Calculated properties

[LDA] CoPdGe (cobalt palladium germanide) (P-62m), lattice fixed to that of IrPdGe: N(E) within ~0.2 eV of EF = 1.160 states/eV per atom, electron spin polarization in an energy window around EF = -57.50 %, maximum local spin moment = 0.809 μB
[vdW-DF2] CoZrH3 (cobalt zirconium hydride) (Cmcm), FM spin arrangement: N(E) within ~0.2 eV of EF = 0.330 states/eV per atom, electron spin polarization in an energy window around EF = -9.04 %
[WC] TaWC2 (tantalum tungsten carbide) (P-6m2): N(E) within ~0.2 eV of EF = 0.388 states/eV per atom, mean Fermi speed = 6.457 10⁵ m/s
[optB86b-vdW] TiMoSe4 (titanium molybdenum selenide) (P-6m2), -0.75% uniaxial deformation along [0001] (remark: doubtful): N(E) within ~0.2 eV of EF = 0.236 states/eV per atom
[PBEsol] cubic Mn3Ga (Fm-3m) (remark: not the ground state): N(E) within ~0.2 eV of EF = 1.366 states/eV per atom, mean Fermi speed = 1.431 10⁵ m/s, electron spin polarization in an energy window around EF = 15.26 %, maximum local spin moment = 1.280 μB; vs measured: Mn3Ga (I4/mmm): ordered moment = 2 μB (powder, for Mn, neutron diffraction)
[PBE] TiTaAlC (titanium tantalum aluminum carbide) (P-3m1), biaxial ε∥ = +3%, (0001) plane: N(E) within ~0.2 eV of EF = 0.313 states/eV per atom
[PBE] SnReS4 (tin rhenium sulfide) (P2/m), lattice fixed to that of SnReSe4: N(E) within ~0.2 eV of EF = 0.528 states/eV per atom, electron spin polarization in an energy window around EF = 49.28 %, maximum local spin moment = 1.086 μB
[PBE] V2MoReS8 (vanadium molybdenum rhenium sulfide), free-standing 2D crystal, uniaxially strained in-plane by +3%, normal to a shortest lattice vector: N(E) within ~0.2 eV of EF = 0.343 states/eV per atom, ΔE vs. the undeformed cell = 8.007 meV per atom, uniaxial stress as force per unit width (positive for tension) = 3.103 N/m